DFT results

Crystal, Symmetry, Functional, Atomic volume [A^3/atom], experiment
Cs2NaCu5Se6, P-4m2, r²SCAN, 24, -
LaSi2, P6/mmm, r²SCAN, 22, -
Ag3TaTe4, P-43m, r2SCAN+rVV10, 32, -
LiCuSb, P-6m2, r²SCAN, 18, -
NaInSeS, R3m, r2SCAN+rVV10, 22, -
ScTa3O6, R-3, r²SCAN, 14, -
KAuAl2Te3Se, I41/acd, r²SCAN, 33, -
L10 MnPd, -, r²SCAN, 15, volume 14.84 Å³/atom (diffraction)
FeCo2Ni, P4/mmm, r²SCAN, 11, -
TiNF, P4/nmm, r2SCAN+rVV10, 11, -
Rb2Pd3Te4, Fmmm, HSE, 33, -
K5Sr2O2, P4/mmm, BEEF-vdW, 50, -
RhB, P-6m2, r²SCAN, 10, -
FeAlN2, P-4m2, r²SCAN, 11, -
FeCoPd2, P4/mmm, r²SCAN, 13, -
NiMnO2F2, P2/c, r2SCAN+U, 10, -